First-principles data

LDA run on Cu3Co3Fe2 (P4mm, No. 99), ε_biax = +2.4% in the (001) plane finished: net magnetic moment = 1.23 μB/atom
r²SCAN run on Sn2Si4C3Ge3 (P3m1, No. 156) (remark: doubtful: it includes the strain energy of another functional's geometry) finished: formation energy = 0.23 eV/atom
r²SCAN run on HgCs2PBr6 (P4/mmm, No. 123) finished: density of states within about 0.2 eV of the Fermi level = 0.118 states/eV per atom
MACE-MPA-0 (machine-learned potential) run on ordered InGa0.5Al0.5O3 (P-6m2, No. 187), ε_biax = -1% in the (0001) plane finished: volume = 11.5 Å³/atom
PBE run on AlBaSiH (P3m1, No. 156), ε_biax = -0.5% in the (0001) plane finished: volume = 21.0 Å³/atom
PW91 run on ordered ZnS0.5Se0.5 (P4/mmm, No. 123) finished: volume = 18.4 Å³/atom
r²SCAN run on GaAuMg (P-62m, No. 189), ε_biax = -2% in the (11-20) plane finished: strain normal to the (11-20) plane = 1.973 %
r²SCAN run on GeSb2Se2Te2 (R3m, No. 160) (remark: doubtful: the gap is so narrow that the bands may be inverted) finished: mean electron effective mass = 0.08 m_e
MACE-MPA-0 (machine-learned potential) run on ZrMg2O4 (Fd-3m, No. 227) finished: formation energy = -3.06 eV/atom
r²SCAN run on In3Ga2ScN6 (C2/m, No. 12) finished: shortest distance from Ga to its first shell of neighbours = 2.156 Å, longest distance from Ga to its first shell of neighbours = 2.202 Å
PBEsol run on GaAlO3 (R32) finished: volume = 9.2 Å³/atom
RPBE run on ScGaSb2 (P3m1) finished: mean electron effective mass = 0.73 m_e
rev-vdW-DF2 run on ReTa2NbSe8 (P3m1, No. 156) finished: density = 8.146 g/cm³, mean distance to the nearest neighbour = 2.585 Å, lattice constant a = 3.433 Å, lattice constant c = 25.43 Å, mean distance from the Se site to its 3 nearest neighbours = 2.586 Å
PBE+D3(BJ) run on CuSnO2 (P4mm), -1.5% uniaxial strain along [100] (remark: doubtful) finished: energy relative to the unstrained cell = 1.376 meV/atom
Stillinger-Weber (force field) run on zinc-blende CdS (F-43m), -1.5% biaxial strain in the (110) plane, other dimensions held finished: energy relative to the unstrained cell = 5.394 meV/atom, mean in-plane stress, positive in tension = -2.382 GPa
PBEsol run on BiSbSe3, nanosheet finished: lattice constant a = 4.048 Å, mean distance to the nearest neighbour = 2.844 Å, height between the outermost atoms = 6.917 Å, shortest distance from Sb to its first shell of neighbours = 2.788 Å, longest distance from Sb to its first shell of neighbours = 2.975 Å
PBEsol run on LaKTe2 (R-3m, No. 166) finished: lattice constant a = 4.639 Å, lattice constant c = 24.17 Å, density = 4.791 g/cm³, mean distance to the nearest neighbour = 3.281 Å, shortest distance from K to its first shell of neighbours = 3.509 Å, longest distance from K to its first shell of neighbours = 3.509 Å; vs lab value: a = 4.666 Å (single crystal, single-crystal X-ray diffraction)
rigid-ion Morse (force field) run on MgZn2O3 (P3m1), +0.75% biaxial strain in the (0001) plane finished: energy relative to the unstrained cell = 0.641 meV/atom, mean in-plane stress, positive in tension = 1.142 GPa
PBE run on ordered Ga0.5Al0.5N (Cm, No. 8), -3.6% biaxial strain in (100), no Poisson relaxation finished: hole mass (harmonic mean over directions) = 0.654 m_e, energy relative to the unstrained cell = 45.79 meV/atom, mean in-plane stress, positive in tension = -19.61 GPa
PBE run on GeC7 (P-43m, No. 215) finished: volume = 7.3 Å³/atom
SevenNet-0 (machine-learned potential) run on In6AsSb5 (P3m1, No. 156) (remark: without LO-TO splitting) finished: highest zone-center phonon frequency = 182 cm-1
r²SCAN run on WNb3O8 (Cmmm, No. 65) finished: volume = 11.6 Å³/atom
PBE run on rutile titania, -0.8% [001] uniaxial strain finished: volume = 10.7 Å³/atom; vs lab value: unstrained TiO2 (P42/mnm): volume 10.40 Å³/atom (diffraction)
revTPSS run on Mo2NbN3 (P-6), -1.5% uniaxial strain along [0001] finished: density of states within about 0.2 eV of the Fermi level = 0.802 states/eV per atom
PET-OMat-S (machine-learned potential) run on PbAlAu2O4 (P-6m2, No. 187), +3% biaxial strain in (0001), no Poisson relaxation finished: energy relative to the unstrained cell = 14.22 meV/atom, mean in-plane stress, positive in tension = 5.012 GPa
r²SCAN run on CaF2-type nickel disilicide, ε_biax = +1.5% in the (001) plane finished: volume = 13.1 Å³/atom; vs lab value: unstrained NiSi2 (Fm-3m): volume 13.17 Å³/atom (diffraction)
PBEsol run on δ-HAlO2 (Pmn2_1, No. 31) finished: density = 3.562 g/cm³, mean distance to the nearest neighbour = 1.361 Å, lattice constant a = 2.841 Å, lattice constant b = 4.186 Å, lattice constant c = 4.703 Å, mean distance from the Al site to its 6 nearest neighbours = 1.923 Å; vs lab value: density 3.533 g/cm³ (δ), a = 2.83 Å (single crystal, 295 K, single-crystal X-ray diffraction, on the paper's own axes)
PBE run on Ta3Mo3N4 (P4mm), +0.5% uniaxial strain along [110] finished: lowest optical phonon at the zone centre (negative if imaginary) = 72.68 cm⁻¹
HSE06@PBE run on Sb2Te3 (antimony tritelluride), nanosheet, uniaxial ε = -1.6% along the shortest lattice translation finished: calculated smallest direct gap = 1.211 eV
PBE run on AuInSn2 (P-3m1) finished: lowest optical phonon at the zone centre (negative if imaginary) = 51.17 cm⁻¹
PBEsol run on MnPt (platinum manganese) (P4/mmm, No. 123) (remark: not the ground state) finished: density of states within about 0.2 eV of the Fermi level = 0.577 states/eV per atom, mean Fermi velocity = 4.972 10⁵ m/s, spin polarisation near the Fermi level = -11.43 %, largest spin moment on one atom = 3.731 μB, Drude plasma energy (mean over directions) = 6.013 eV, Drude plasma energy (in the basal plane) = 5.378 eV; vs lab value: ordered moment 4.3 μB (tetragonal, for Mn, 290 K)
revPBE run on ScAlO3 (scandium orthoaluminate) (R3c, No. 161) finished: hole mass (harmonic mean over directions) = 1.101 m_e